We ran rVV10 on Pb2SnCl6 (R-3m) and found that its electron effective mass m* is 0.62 m₀. We ran GGA-PBEsol on Mg2ZnSTe2 (Imm2) and found that its electron effective mass m* is 0.18 m₀. We ran r²SCAN on HfIrSn (F-43m) and found that its a-axis lattice constant is 6.332 Å, its calculated density is 12.81 g/cm³ and its mean distance to the closest neighbouring atom is 2.742 Å. When ReAgF6 (R-3) is calculated with OFR2, the electronic density of states near the Fermi level (within about 0.2 eV) is 0.879 states/eV per atom, the spin polarization P close to the Fermi level is 100 % and the maximum local spin moment is 1.661 μ_B. When Ti3Te (Pm-3m) is calculated with optB88-vdW, the calculated band gap is 0.0 eV. We ran PET-OMAD-S (machine-learned potential) on Hf3Al2B4 (R32) (+0.8% uniaxial strain along [1-100]) and found that its volume per atom is 12 Å3/atom. When NaCdAs (F-43m) is calculated with r²SCAN, the volume per atom is 23 Å3/atom. When NaCdAs (Pnma) is measured, the volume is 22.71 Å³/atom (diffraction). When ZnIn3PTe4 (P1) is calculated with PET-MAD-S 1.6 (machine-learned potential), the formation enthalpy is -0.5 eV/atom. When Cd4HgSeTe4 (R3m) is calculated with PBEsol+D3(BJ) (remark: doubtful: it includes the strain energy of another functional's geometry), the formation enthalpy is -0.2 eV/atom. When Sc2GeSe4 (C2/m) is calculated with PET-MAD-S 1.6 (machine-learned potential), the volume per atom is 24 Å3/atom. When Co5Ir (C2/m) is calculated with MACE-MPA-0 (machine-learned potential), the bulk modulus B is 219 GPa. We ran r2SCAN+rVV10 on NaRb2TlBr6 (R-3) (remark: doubtful) and found that its directionally averaged hole effective mass (harmonic mean) is 1.488 m₀.